IrRhCo$_2$ in P3m1, no. 156
functional: vdW-DF-cx
remark: doubtful: it includes the strain energy of another functional's geometry
E$_f$: 0.06 eV atom⁻¹

W2Ta2Se7Te in P3m1
functional: vdW-DF-C09
remark: doubtful: it includes the strain energy of another functional's geometry
E$_f$: -0.58 eV atom⁻¹

Cs$_2$SnSe$_3$ in C2/m, no. 12
functional: MS2
E$_f$: -1.03 eV atom⁻¹

Na$_2$H in P$\bar{3}$m1, no. 164
functional: PBE+D3
E$_f$: -0.06 eV atom⁻¹

WTa$_3$Se$_4$Te$_4$ in P3m1, no. 156
functional: DFT (LDA)
remark: doubtful: it includes the strain energy of another functional's geometry
E$_f$: -0.43 eV atom⁻¹

ordered In$_{0.5}$Sc$_{0.5}$N in P3m1, no. 156, ordered, space group P3m1, 12% unlike pairs
functional: DFT (LDA)
E$_f$: -1.08 eV atom⁻¹

TiCo2Hg in Fm-3m
functional: DFT-PBE
E$_f$: 0.00 eV atom⁻¹

rock salt lead(II) selenide in Fm$\bar{3}$m, no. 225
functional: DFT (LDA)
E$_f$: -0.53 eV atom⁻¹
experiment: formation enthalpy = -99.26 kJ/mol (powder, oxide-melt solution calorimetry)